crystal & space group & system & method & remark & largest atomic spin magnetic moment [μ_B] & observed \\
\hline
ScBi2FeO6 & R3, #146 & - & r2SCAN+rVV10 & not the ground state & 3.868 & - \\
MnNiF4 & Cmmm & neutral F interstitial, 24-atom cell & DFT-PBEsol & doubtful & 4.343 & - \\
CaCuF4 & I4/mcm, #140 & - & DFT-PBE & - & 0.716 & - \\
calcium chromite (CaCr2O4) & I4_1/amd, #141 & - & DFT (LDA) & - & 2.829 & CaCr2O4 (Pnma): ordered moment 2.88 μB (for Cr, 1.5 K, neutron powder diffraction) \\
ScLa2FeO6 & R-3, #148 & - & DFT-PBE & not the ground state & 1.969 & - \\
zinc(II) selenide (ZnSe) & - & Ga-on-Zn substitution, 1 in every 16 substituted & DFT-PBEsol & - & 0.208 & - \\
chromium(II,III) fluoride (Cr2F5) & C2/c, #15 & - & DFT-PBEsol & - & 2.923 & ordered moment 3.59 μB (for Cr, 2 K, neutron powder diffraction) \\
CuMnO2 & P-1 & - & DFT-r2SCAN & - & 3.669 & ordered moment 3.03 μB (triclinic low-temperature crednerite (C-1 setting), for Mn, 4 K, neutron powder diffraction) \\
MnZnS2 & - & thin (110)-oriented layer, ~7 Å slab cut parallel to {100} of the cubic parent structure, with Ba occupying the outermost Mn sites & DFT-HSE06 & - & 4.188 & - \\
GeBi2Te4 & - & Cd-on-Bi substitution in a sheet, +1% in-plane biaxial strain, 1 in 8 substituted & DFT-r2SCAN & - & 0.076 & - \\
chromium sulfur bromide (CrSBr) & Pmmn, #59 & isolated sheet, 2-layer stack & rSCAN & - & 3.045 & - \\
CeCu2Ge2 & I4/mmm, #139 & - & DFT-PBE & - & 0.620 & ordered moment 1.04 μB (tetragonal, single crystal, for Ce, 1.5 K, neutron diffraction) \\
vacancy-ordered double perovskite cesium chloroplatinate & - & neutral vacancy on the Cs sublattice, 36-atom host supercell & DFT-PBEsol & - & 0.088 & - \\
Ba2Mn2OSe2F2 (100) surface & I4/mmm, #139 & slab thickness = 4.2 Å & AM05 & - & 4.516 & - \\
Hf3ZrO8 & Pmm2 & neutral Hf vacancy (site 2 of 2), 24-atom cell & DFT-PBEsol & - & 0.605 & - \\
tetragonal tungsten(VI) oxide & P4/ncc, #130 & N-on-O substitution (next to 1 W), N doping level: 8.33% & DFT-r2SCAN & doubtful & 0.505 & - \\